Simulation summary

## monoclinic ordered GaP₀.₅As₀.₅ (space group #6), +1.2% biaxial strain parallel to (010)
GFN1-xTB (tight binding) results
V/N: 23.6 Å^3/atom

## monoclinic ordered Ba₀.₅Sr₀.₅TiO₃ (space group #6), +0.8% biaxial strain parallel to (100)
rigid-ion Morse (force field) results
V/N: 12.5 Å^3/atom

## Ga4NPAs2 (space group C2)
GFN1-xTB (tight binding) results
V/N: 20.3 Å^3/atom

## WNbS2Se2 (space group P3m1), +1.5% biaxial strain in the (0001) plane
GFN1-xTB (tight binding) results
V/N: 18.0 Å^3/atom

## spinel zinc silicate
PET-OMat-S (machine-learned potential) results
V/N: 10.1 Å^3/atom
observed: Zn2SiO4 (R-3): volume 12.46 Å³/atom (diffraction)

## Cd4S2SeTe (space group Pm), at 0.5 GPa
PET-OMAD-S (machine-learned potential) results
V/N: 27.5 Å^3/atom

## monoclinic B₂NSb (space group #12)
rVV10 results
V/N: 13.3 Å^3/atom

## Pb2Si4C3Ge3 (space group P3m1)
optB88-vdW results
V/N: 18.8 Å^3/atom